First-principles data

Calculations on Na3Sb (trisodium antimonide) (space group Pmm2) (at 1 GPa) with LAK yield a volume of 27.1 Å³ per atom. When Na3Sb (P63/mmc) at ambient pressure is measured, the volume is 29.48 Å³/atom (diffraction).
With PBE, we obtain for B31 nickel monosilicide (+2.4% biaxial strain in the (001) plane, other dimensions held) a mean distance to the nearest neighbour of 2.315 Å, a shortest distance from Ni to its first shell of neighbours of 2.315 Å and a longest distance from Ni to its first shell of neighbours of 2.744 Å.
With r2SCAN, we obtain for HgZn5Se6 (space group Pm) a shortest distance from Hg to its first shell of neighbours of 2.628 Å and a longest distance from Hg to its first shell of neighbours of 2.635 Å.
Calculations on Ga4AlP5 (space group R3m) (+4.5% shear strain between [11-20] and [1-100]) with r2SCAN yield a mean distance to the nearest neighbour of 2.343 Å, a shortest distance from Al to its first shell of neighbours of 2.345 Å and a longest distance from Al to its first shell of neighbours of 2.379 Å.